WSSe (R3m, #160), 2D sheet, 1L nanosheet by LDA → harmonic average of the effective mass of holes over crystal directions 0.477 m0
TaMoS3Se (P3m1), As substituting for S (site 3 of 3), 16.7% As by rev-vdW-DF2 → lattice parameter a 3.237 Å, c-axis length 12.79 Å, average bond length at the dopant site (3 nearest neighbors) 2.803 Å, change in cell volume per atom 0.478 %
hexagonal gadolinia (P3̄m1, #164) by PBEsol → atomic volume 14 Å³ per atom [lab value: Gd2O3 (Ia-3): volume 15.80 Å³/atom (293 K, diffraction)]
potassium hexachloromolybdate(IV) (Fm3̄m, #225), (111) surface, film thickness 16.8 Å by revPBE → net spin moment 0.2 μ_B/atom
PtSn₄(001) slab (Ccce, #68), film thickness 6.4 Å by PBEsol → DOS within ~0.2 eV of EF 0.546 states/eV per atom
Mg₂SnZn₃S₃Se₃(101̄0) slab (P31m, #157), film thickness 6.0 Å by HSE06@PBE → ionization potential 5.3 eV
Ti2Ni2AlSb (R3m), neutral Ni vacancy (next to 3 Al, 1 Sb and 4 Ti), 24-atom cell by B3LYP → computed widest band gap in the vicinity of the Fermi level 0.751 eV, computed gap between the highest occupied and lowest unoccupied levels 0.751 eV
corundum-type In2O3 (R-3c), (0001) surface, 9.8 Å film by SevenNet-l3i5 (machine-learned potential) → E_surf 1.0 J/m^2
TaW₂Si₆ (Fmmm, #69) by LDA (remark: doubtful: it includes the strain energy of another functional's geometry) → heat of formation -0.4 eV/atom
CdO (Fm-3m), (110) surface, 5.1 Å film by PBE → ⟨dNN⟩ 2.331 Å, separation of the film's two opposite outermost atomic planes 3.248 Å, shortest interatomic distance d_min 2.319 Å
1T-hafnium diselenide (P3̄m1, #164), 2D sheet, 1L nanosheet by LDA → EA 5.2 eV
scandium tantalate(100) slab (I4̄m2, #119), film thickness 3.9 Å by LDA → EA 3.6 eV
YAuSn(101̄0) slab (P6₃mc, #186), film thickness 4.1 Å by PBE → work function φ 4.3 eV
cesium triiodide(001) slab (Pnma, #62), film thickness 15.7 Å by PBE+D3(BJ) (remark: doubtful: it includes the strain energy of another functional's geometry) → E_surf 0.1 J/m^2
GST124, 2D sheet by LDA (remark: doubtful) → EA 5.1 eV
zinc-blende InSb (F-43m), (110) surface, 14.1 Å film by r2SCAN+rVV10 → ionization potential 4.8 eV [lab value: ionisation energy 4.84 eV (single crystal, (110) face, 1x1 surface)]
Zn₃Ag₅ (Amm2, #38) by LAK → DOS within ~0.4 eV of EF 0.265 states/eV per atom
tantala(010) slab (Cmmm, #65), film thickness 19.5 Å by PBE0@PBE → computed band-gap energy 3.5 eV [lab value: bulk Ta2O5 (phase not stated): band gap 3.9 eV]
3R-ZIS, In_Zn× defect, 28-site supercell, all Δμ = 0 relative to the elemental phases by rev-vdW-DF2 → E_f 0.2 eV
magnesium oxide, Oᵢ× defect, 54-atom supercell, Mg-rich conditions by MACE-MPA-0 (machine-learned potential) → E_f 7.8 eV
ordered W₀.₅Mo₀.₅GeSi(110) slab (P4mm, #99), film thickness 7.0 Å by PBE → work function φ 4.3 eV
C54 titanium disilicide(100) slab (Fddd, #70), film thickness 3.6 Å by PBEsol (remark: doubtful: it includes the strain energy of another functional's geometry) → E_surf 2.2 J/m^2
GeHf₅N₈ (Pm, #6), C_N defect (site 4 of 8), 6.25% C substitution by HSE06@PBE → computed widest band gap in the vicinity of the Fermi level 2.343 eV, computed gap between the highest occupied and lowest unoccupied levels 2.343 eV, total spin magnetic moment of the cell 1 μ_B, largest on-site spin moment 0.239 μ_B
ordered SnSi₁.₅Ge₀.₅C₂(112̄0) slab (P3m1, #156), film thickness 6.9 Å by LDA → DOS within ~0.2 eV of EF 0.195 states/eV per atom